Simulation summary

[DFT-PBEsol] Ag3BiSe4 (C2/m): volume per atom = 22.2 Å³/atom
[SCAN] KBaAs (F-43m): volume per atom = 39.6 Å³/atom
[PET-OMat-S (machine-learned potential)] Na2SrPbI6 (R3): volume per atom = 43.3 Å³/atom
[MACE-MPA-0 (machine-learned potential)] Sn4GeSe6 (C2/m): volume per atom = 27.1 Å³/atom
[PET-OMAD-S (machine-learned potential)] Mg2AgAlSe4 (I-42m), +0.8% biaxial strain in the (001) plane: volume per atom = 25.2 Å³/atom
[DFT-HSE06] rock salt zirconium(III) nitride (Fm-3m), +1.2% uniaxial strain along [001]: volume per atom = 12.0 Å³/atom [expt.: unstrained ZrN (Fm-3m): volume = 11.99 Å³/atom (diffraction)]
[DFT-r2SCAN] SrCa2Zn (P4/mmm): volume per atom = 36.1 Å³/atom
[DFT-PBEsol] NaIrSe2 (P-3m1): volume per atom = 20.4 Å³/atom
[BEEF-vdW] Cs2SrCaCl6 (Fm-3m): volume per atom = 35.9 Å³/atom
[PET-MAD-S 1.6 (machine-learned potential)] ordered BeMgSe1.5Te0.5 (R3m): volume per atom = 23.1 Å³/atom
[DFT-PBEsol] Co4Al3Ge (P4/mmm): volume per atom = 11.4 Å³/atom
[PET-OMAD-S (machine-learned potential)] HfTa3CN3 (Pm-3m): volume per atom = 10.8 Å³/atom
[MACE-MPA-0 (machine-learned potential)] Al3Si2N3O4 (I-4m2): volume per atom = 9.1 Å³/atom
[DFT (LDA)] CuAl (Pm-3m), +1.6% biaxial strain in the (001) plane: volume per atom = 12.5 Å³/atom [expt.: unstrained CuAl (C2/m): volume = 14.03 Å³/atom (diffraction)]
[DFT-PBEsol] PbCd4SeTe4 (I4/mmm): volume per atom = 27.2 Å³/atom
[DFT-r2SCAN] Hg2GeSiSb4 (I-4): volume per atom = 30.9 Å³/atom